Calculated properties

crystal & symmetry & system & functional & remark & V/N [A^3/atom] & expt. \\
\hline
titanium tin molybdenum sulfide Ti2SnMoS8 & C2/m & - & PBEsol & - & 19.8 & - \\
CaCH2O3Cl & C2/m & -1% equibiaxial strain in (001) & PET-OMat-S+D3(BJ) (machine-learned potential) & - & 11.6 & unstrained CaCH2O3Cl (C2/m): volume = 11.88 Å³/atom (diffraction) \\
zinc blende Si0.5Ge0.5 & - & - & PET-OMAD-S (machine-learned potential) & - & 21.2 & - \\
ordered PbZr0.5Hf0.5O3 & P4/mmm & - & PBE & - & 14.6 & - \\
titanium niobium molybdenum nitride TiNb2MoN4 & P-3m1 & -0.5% equibiaxial strain in (0001) & PBEsol & - & 10.1 & - \\
ordered Ga0.5Al0.5As0.5P0.5 & Cm & +3% [100] uniaxial strain & r²SCAN & - & 21.9 & - \\
potassium nickel fluoride KNi2F5 & Imma & - & PBE+U & - & 14.7 & - \\
TaNbW2Se8 & Pmm2 & - & GFN1-xTB (tight binding) & - & 18.5 & - \\
Si2CO6 & C2 & +1% [010] uniaxial strain & SevenNet-l3i5 (machine-learned potential) & - & 10.8 & - \\
Pd & Im-3m & - & EAM (force field) & - & 14.7 & Pd (Fm-3m): volume = 14.75 Å³/atom (diffraction) \\
anti-CdCl2-type Cs2O & R-3m & +2.4% biaxial strain in the (0001) plane & PBEsol & doubtful: two programs disagree under PBEsol & 34.8 & unstrained Cs2O (R-3m): volume = 33.10 Å³/atom (diffraction) \\
paraelectric LiNbO3 & R-3c & - & PBEsol & - & 10.6 & volume = 10.29 Å³/atom (diffraction) \\
hawleyite (CdS) & - & +1% [001] uniaxial strain & PBEsol & - & 24.8 & unstrained CdS (F-43m): volume = 24.81 Å³/atom (diffraction) \\
Li4CaHgSn2 & R-3m & - & vdW-DF-cx & - & 20.3 & - \\
zinc vanadium iron oxide Zn2V3FeO8 & C2/m & - & PBE+U & - & 11.2 & - \\
magnesium indium oxide MgIn2O4 & I4/mmm & - & PBE & - & 12.0 & - \\